We ran HSE06 on MgAg4P2 (space group P42/mnm) and found that its density of states within about 0.4 eV of the Fermi energy is 0.074 states/eV per atom.
When YInAl2N4 (space group I-4) is calculated with PBEsol, the m$_e$* is 0.25 m_0.
We ran PBEsol on orthorhombic LaZr$_3$ (space group Cmmm) and found that its density of states within about 0.2 eV of the Fermi energy is 1.343 states/eV per atom, its average electron speed at the Fermi level is 3.636 10⁵ m/s, its polarization-averaged intraband plasma energy is 5.157 eV and its orientationally averaged ρλ figure of merit is 8.155 10⁻¹⁶ Ω m².
When tetragonal MoPd$_8$ (space group I4/mmm) is calculated with vdW-DF-cx, the calculated bandgap energy is 0.00 eV.
When tetragonal InAl$_2$NP$_2$ (space group I$\bar{4}$m2) (+2.25% shear strain between [100] and [001]) is calculated with MS2, the calculated lowest direct band-gap energy E$_{dir}$ is 0.604 eV.
When orthorhombic silicon(IV) sulfide (SiS$_2$) (space group Pna2$_1$) (-0.75% biaxial strain in the (001) plane) is calculated with TPSS, the calculated lowest direct band-gap energy E$_{dir}$ is 3.503 eV.
We ran HISS on orthorhombic TaPd$_2$ (space group Immm) (-2.25% uniaxial strain along [001], other dimensions held) and found that its minimum optical phonon frequency ω$_{min}$ at the Γ point (imaginary modes negative) is 130.2 1/cm.
When cubic zirconium monosilicide (ZrSi) (space group Fm$\bar{3}$m) is calculated with optPBE-vdW, the volume per atom is 19.9 Å³/atom. As measured, ZrSi (Cmcm) has a volume of 17.49 Å³/atom (diffraction).